DFT results

At the PET-OMat-S (machine-learned potential) level, Zr3Ta2AlC2 (P3m1, #156) (remark: without LO-TO splitting) shows an ω_max(Γ) of 609 cm^-1. At the r2SCAN level, HfS (I41md, #109) shows a volume per atom of 17.0 Å^3/atom. According to r2SCAN+D3(BJ), V2Se (P4/nmm) (+1.6% uniaxial strain along [001]) has a density of electronic states g(E) within roughly 0.2 eV on either side of the Fermi level of 0.771 states/eV per atom, a strain energy of 1.084 meV atom⁻¹ and a uniaxial stress σ (positive in tension) of 1.235 GPa. At the SCAN+rVV10 level, MgAl2SnO6 (P-3m1) (at 4.5 GPa) shows a calculated band-gap energy of 0.51 eV. According to r2SCAN, Ag2TlInS4 (I-4) has a formation energy of -0.40 eV atom⁻¹. At the mTASK level, Fe2Ni9Cu (P4/mmm, #123) shows a magnetization M of 1.07 Bohr magnetons per atom. At the r2SCAN level, Y6FeAs2 (P-62m, #189) (remark: doubtful) shows a volume per atom of 25.1 Å^3/atom. According to r2SCAN, SrGeBr6 (Fm-3m, #225) has a formation energy of -1.15 eV atom⁻¹. At the r2SCAN level, Ir3Si (I4/mcm, #140) (-1% biaxial strain in the (110) plane) shows a strain component in the direction normal to (110) of 0.865 %. According to HSE06, CuAgSn6 (R-3, #148) has a formation energy of 0.15 eV atom⁻¹. According to HSE06+D3(BJ), C6N6O3 (P21/c) (at 2 GPa) has a volume per atom of 11.8 Å^3/atom. In the lab, C6N6O3 (P21/c) at ambient pressure shows a volume of 13.90 Å³/atom (293 K, diffraction). At the PET-OMat-S (machine-learned potential) level, ZrPt6Ag (P4/mmm) (+2.4% biaxial strain in the (001) plane, other dimensions held) shows a strain energy of 22.91 meV atom⁻¹ and an average in-plane stress (tensile positive) of 8.738 GPa. At the rev-vdW-DF2 level, AlGaS2Se (Cmc21) (-1.6% biaxial strain in the (010) plane) shows a volume per atom of 20.4 Å^3/atom. According to PBEsol, ScRhPtSn (I-4m2, #119) has a density of electronic states g(E) within roughly 0.2 eV on either side of the Fermi level of 0.381 states/eV per atom and a ⟨vF⟩ of 3.001 10⁵ m/s. At the r2SCAN level, K3O4F (I4/mmm, #139) shows a theoretical density of 2.414 g cm⁻³, a mean nearest-neighbor separation of 1.970 angstrom, an a-axis lattice constant of 3.826 angstrom, a unit cell dimension c of 18.82 angstrom and an average distance from the K site to its first coordination shell of 2.762 angstrom. At the HSE06 level, CsHgN3O6 (R3, #146) shows a volume per atom of 15.9 Å^3/atom.